First-principles data

- HfNb2Be9 in R-3m: r2SCAN cell volume per atom 10.8 Å³ per atom
- NaLa4AuO8 in Cmmm: r2SCAN m_e* 0.84 m_0
- Cs5Au4Br in Immm: r2SCAN electron mass parallel to the a-axis 0.48 m_0, electron effective mass along b 0.49 m_0, electron m* (∥ c) 1.4 m_0
- Ti2Rh3Ga in P-3m1: r2SCAN shortest Rh–Ga distance 2.59 angstrom, shortest Ti–Rh distance 2.61 angstrom
- IrPS in Pca2_1: r2SCAN energy offset between the first and second valence bands 0.00 eV
- NaMoCl6 in P4_2/m: r2SCAN+U+rVV10 energy offset ΔE to the next same-spin valence band 0.00 eV
- SrCO3 (strontium carbonate) in P2_1/m: r2SCAN cell volume per atom 13.3 Å³ per atom; vs experiment: SrCO3 (Pnma): volume = 12.95 Å³/atom (diffraction)
- ZnMn3O6 in P21/c: r2SCAN+U shifted to the HSE06 gap theoretical blueshift of the absorption onset from the bandgap 0.05 eV, direct absorption edge (α = 10 μm⁻¹) 3.40 eV, 589 nm absorption coefficient due to k-conserving transitions 0.00 per μm, ideal PCE at 0.5 μm absorber thickness (direct transitions only) 11.1 %